orthorhombic SrPbO3 [Pnma]
functional: DFT-r2SCAN
formation enthalpy: -1.9 eV/atom
measured: formation enthalpy = -949.4 kJ/mol (powder, 298.15 K, isoperibol solution calorimetry in 6M HCl)

orthorhombic Ba₂SiO₄
functional: BEEF-vdW
formation enthalpy: -3.1 eV/atom
measured: formation enthalpy = -549.03 kcal/mol (298 K)

alpha-quartz-type GaAsO₄
functional: DFT-PBEsol
formation enthalpy: -1.5 eV/atom
measured: formation enthalpy = -240.6 kcal/mol (298 K)

rutile FeF2 [P42/mnm]
functional: LAK
formation enthalpy: -2.6 eV/atom
measured: formation enthalpy = -168 kcal/mol (rutile)

pyrochlore Yb₂Ti₂O₇
functional: revPBE
formation enthalpy: -2.9 eV/atom

Mo3Sb7 [Im-3m]
functional: BEEF-vdW
formation enthalpy: 0.1 eV/atom

MnP-type IrSi
functional: optB88-vdW
formation enthalpy: -0.6 eV/atom
measured: formation enthalpy = -127.6 kJ/mol (powder, high-temperature mixing calorimetry)

δ-AuSn [#194]
functional: r2SCAN0
formation enthalpy: -0.1 eV/atom
measured: formation enthalpy = -30.1 kJ/mol (NiAs type, 298 K)

defect chalcopyrite HgGa₂S₄
functional: r2SCAN+D3
formation enthalpy: -0.7 eV/atom

perovskite YFeO₃
functional: r2SCANh
formation enthalpy: -2.9 eV/atom

NaFeO₂ [#33]
functional: rev-vdW-DF2
formation enthalpy: -1.6 eV/atom
measured: formation enthalpy = -698.3 kJ/mol (orthorhombic, 298 K)

fluorite CdF2 [Fm-3m]
functional: SCAN
formation enthalpy: -2.5 eV/atom
measured: formation enthalpy = -164.9 kcal/mol (298 K)

CaZn₂ [#74]
functional: revPBE+D3
formation enthalpy: -0.3 eV/atom
measured: formation enthalpy = -22.5 kcal/mol, or -0.325 eV/atom (298 K)

L12 YPd₃ [#221]
functional: DFT-HSE06
formation enthalpy: -1.0 eV/atom
measured: formation enthalpy = -316 kJ/mol (give or take 0.067, by direct synthesis calorimetry)

wurtzite ZnO [P63mc]
functional: r2SCANh
formation enthalpy: -1.7 eV/atom
measured: formation enthalpy = -350.5 kJ/mol (wurtzite, 298.15 K)

CoTiO3 [R-3]
functional: r2SCAN+D3
formation enthalpy: -2.5 eV/atom
measured: formation enthalpy = -1207 kJ/mol (298 K)

grossite (CaAl₄O₇), on the r2SCAN structure
functional: RPA
formation enthalpy: -3.4 eV/atom
measured: formation enthalpy = -4025.8 kJ/mol (298 K)

tetragonal TlInSe₂ [#140]
functional: HSE06+D3
formation enthalpy: -0.6 eV/atom

MnWO4 [P2/c]
functional: r2SCAN0
formation enthalpy: -2.3 eV/atom
measured: formation enthalpy = -1305 kJ/mol (monoclinic, 298 K)

C15 NbCr2 [Fd-3m]
functional: SCAN
formation enthalpy: 0.1 eV/atom
measured: formation enthalpy = -8.701 kJ/mol, or -0.03006 eV/atom (drop solution calorimetry)

RbBi₂ [#227]
functional: vdW-DF3-opt2
formation enthalpy: -0.4 eV/atom

CsCl-type CsI [#221]
functional: AM05
formation enthalpy: -1.5 eV/atom
measured: formation enthalpy = -346.6 kJ/mol (298.15 K, evaluated thermochemical data)

Pd2TiIn [Fm-3m]
functional: LAK
formation enthalpy: -0.5 eV/atom

K3YF6 [P21/c]
functional: HSE06+D3
formation enthalpy: -3.5 eV/atom

Tm₂CdS₄ [#227]
functional: LAK
formation enthalpy: -2.0 eV/atom

Ba₄Ag₃Ge₂₀ [#223]
functional: optB86b-vdW
formation enthalpy: -0.3 eV/atom

As2O5 [P212121]
functional: PBE+D3
formation enthalpy: -1.1 eV/atom
measured: formation enthalpy = -221.1 kcal/mol (298 K)

tetragonal TlS [I4/mcm]
functional: revPBE
formation enthalpy: -0.2 eV/atom
measured: formation enthalpy = -52.72 kJ/mol, or -0.2732 eV/atom (298 K)

Zn₂MoO₄(TeO₃) [#4]
functional: HSEsol
formation enthalpy: -1.6 eV/atom

rock-salt LaTe [#225]
functional: revTPSS
formation enthalpy: -1.7 eV/atom
measured: formation enthalpy = -279.2 kJ/mol (298 K, Knudsen effusion mass spectrometry)

LaAu [#62]
functional: PBE0
formation enthalpy: -0.9 eV/atom

CuV2S4 [Fd-3m]
functional: vdW-DF3-opt2
formation enthalpy: -0.9 eV/atom